| Crystal | Symmetry | Method | Result | experimental value |
|---|---|---|---|---|
| Nd$_2$InGe$_2$ | P4/mbm | DFT-r2SCAN | volume 24.8 Å³ per atom | volume = 24.30 Å³/atom (diffraction) |
| AgInTeSe | I2$_1$2$_1$2$_1$ | r²SCAN+rVV10 shifted to the HSE06 gap | refractive index at long wavelengths 2.89; electronic permittivity 8.36; refractive index at 589 nm 3.18; birefringence at long wavelengths 0.029; birefringence at 589 nm 0.081; onset of direct absorption at 1 per μm 1.02 eV | - |
| SrPd | Pnma | DFT-r2SCAN | field gradient Vzz (Sr) -4.19 ×10²¹ V/m²; field gradient's asymmetry (Sr) 0.31; quadrupole coupling size (Sr) 30.9 MHz; highest NQR line (Sr) 5.11 MHz; field gradient Vzz (Pd) 6.55 ×10²¹ V/m²; field gradient's asymmetry (Pd) 0.45 | - |
| LiSrSbS$_3$ | P2$_1$/c | DFT-r2SCAN | quadrupole coupling size (Sr) 23.8 MHz; highest NQR line (Sr) 3.85 MHz; field gradient Vzz (Sb) -23.8 ×10²¹ V/m²; field gradient's asymmetry (Sb) 0.34; quadrupole coupling size (Sb) 312 MHz; highest NQR line (Sb) 91.6 MHz | - |
| minyulite (KAl$_2$(PO$_4$)$_2$F·4H$_2$O) | - | r²SCAN+rVV10 | shear modulus 37.9 GPa; Young's modulus 94.2 GPa; Poisson ratio 0.24; density 2.53 g/cm³; hydrostatic bulk modulus 59.9 GPa; universal anisotropy index 0.42 | density = 2.44 g/cm³ (orthorhombic) |
| Na$_2$YIrO$_6$ | P2$_1$/c | DFT-r2SCAN | states at Fermi level with spin-orbit coupling 0.40 per eV per atom; cohesive energy with spin-orbit coupling 4.80 eV/atom | - |
| BaInBrCl$_2$ | P2$_1$/m | r²SCAN+rVV10 | electron effective mass 1.10 electron masses | - |
| NaGaP | C2/m | DFT-r2SCAN | nearest neighbours (Ga–P) 2.42 Å; nearest neighbours (Na–P) 2.88 Å | - |